First-principles data

crystal & symmetry & case & functional & volume [Å³/atom] & measured \\
\hline
ZrPtPd$_{2}$ & Cmcm, No. 63 & - & SOGGA & 15.6 & - \\
CuAgZnSiS$_{4}$ & I$\bar{4}$, No. 82 & - & r2SCAN0 & 19.4 & - \\
TlGaSSe & P6$_{3}$mc, No. 186 & - & vdW-DF3-opt2 & 26.0 & - \\
ZrHfGa6 & P4/mmm & - & DFT (r2SCAN) & 17.0 & - \\
WB2 & Pmmn & - & BEEF-vdW & 9.6 & WB2 (P6/mmm): volume 8.03 Å³/atom (diffraction) \\
P$_{2}$Te$_{2}$O$_{7}$ & C2/m, No. 12 & - & r2SCAN+rVV10 & 14.6 & - \\
GaAl$_{3}$As$_{2}$Sb$_{2}$ & P3m1, No. 156 & - & DFT (r2SCAN) & 26.1 & - \\
CaSnSe2 & R-3m & - & PET-OMAD-S (machine-learned potential) & 26.3 & - \\
Sc$_{6}$AsP$_{2}$S$_{3}$ & C2/m, No. 12 & - & DFT (r2SCAN) & 18.6 & - \\
RbK2Cu3AsP & #160 & - & DFT (r2SCAN) & 24.4 & - \\
NaGaSe2 & I-42d & - & DFT (PBEsol) & 26.1 & - \\
Sc$_{3}$AlN$_{4}$ & Pm$\bar{3}$m, No. 221 & (001) in-plane biaxial strain of +4.5% & DFT (PBEsol) & 11.3 & - \\